Calculated properties

TiGe2O6 in C222
functional: rigid-ion Morse (force field)
atomic volume: 18 A^3/atom

MgLaTl in P-62m, +0.8% uniaxial strain along [11-20]
functional: PET-OMAD-S (machine-learned potential)
strain energy per atom: -0.054 meV/atom
uniaxial normal stress (compression negative): 0.331 GPa

YAlN2 in #156
functional: PET-OMat-S (machine-learned potential)
elastic stiffness c44: 33.62 GPa

TiOHCl in #25, biaxially strained by -0.8% in the (001) plane
functional: MACE-MPA-0 (machine-learned potential)
atomic volume: 13 A^3/atom

FeCoGeSi in P21
functional: PET-OMat-S (machine-learned potential)
lowest q = 0 optical phonon frequency ν_opt (minus sign if imaginary): 146.9 1/cm

FeB-type LaSi, at a pressure of 4 GPa
functional: DFT-PBEsol
density of states N(E) averaged over approximately E_F ± 0.2 eV: 0.869 states/eV per atom
melting temperature T_m: 1843 K
measured: LaSi (Pnma) at ambient pressure: melting point = 1893 K (polycrystal, differential thermal analysis)

ZrPCl in #156, biaxially strained by -1.2% in the (0001) plane
functional: DFT-PBE
calculated minimum direct energy gap: 1.782 eV

RbF in Fm-3m, on the lattice of CsF
functional: DFT-PBE
remark: doubtful
static dielectric constant ε_0: 24
measured: unstrained RbF (NaCl structure, Fm-3m): static permittivity = 6.5 (300 K)

ErCr6Sn6 in #65
functional: DFT-PBE
heat of formation: 0.1 eV/atom

Heusler MnCo2Ga
functional: DFT-r2SCAN
bulk modulus B: 187 GPa

Al3AsSb2 in #119
functional: PBE0
calculated energy band gap: 2.3 eV

calcite-type GaBO3
functional: DFT-r2SCAN
atomic volume: 9 A^3/atom
measured: volume = 8.53 Å³/atom (100 K, diffraction)

GeSiN2O in #8, biaxially strained by -1.5% in the (001) plane
functional: HSE03
calculated minimum direct energy gap: 5.313 eV

MgCd2SeTe2 in #8, uniaxial [010] strain of +1.5%
functional: DFT-PBEsol
lowest q = 0 optical phonon frequency ν_opt (minus sign if imaginary): 39.14 1/cm

HgCdSeTe in #123
functional: PET-OMat-S (machine-learned potential)
G_VRH: 21.41 GPa
E_Hill: 56.43 GPa
elastic stiffness c11: 82.23 GPa
elastic stiffness c12: 44.97 GPa
elastic stiffness c13: 33.44 GPa
elastic stiffness c33: 78.68 GPa

LaYAl2O6 in R32
functional: WC
average electron effective mass: 1.25 m0

NaCu3O2 in R-3m, at 2.5 GPa
functional: DFT-PBEsol
remark: without LO-TO splitting
ω_max(Γ): 686 1/cm

ordered Ge0.125Si0.875 in #215
functional: Tersoff (force field)
atomic volume: 20 A^3/atom

LiBaP in #189
functional: MACE-MPA-0 (machine-learned potential)
G_VRH: 11.21 GPa
E_Hill: 30.61 GPa
elastic stiffness c11: 43.29 GPa
elastic stiffness c12: 37.88 GPa
elastic stiffness c13: 26.19 GPa
elastic stiffness c33: 77.89 GPa

SnSTe in #216
functional: DFT-PBEsol
density of states N(E) averaged over approximately E_F ± 0.4 eV: 0.345 states/eV per atom

FePt2Ni9 in #65, biaxially strained by +4.5% in the (001) plane
functional: DFT-PBEsol
density of states N(E) averaged over approximately E_F ± 0.4 eV: 1.342 states/eV per atom
DOS spin polarization near E_F: -59.42 %
maximum spin magnetic moment on a single atom: 2.974 Bohr magnetons

ordered PdGe0.5Si0.5 in #4
functional: DFT-PBE
mean first-shell distance at the Pd site: 2.817 Å

Cd3SeTe2 in #119, at a pressure of 3 GPa
functional: WC
calculated energy band gap: 0.6 eV

Fe2CoNi in #225, at a pressure of 6 GPa
functional: EAM (force field)
atomic volume: 11 A^3/atom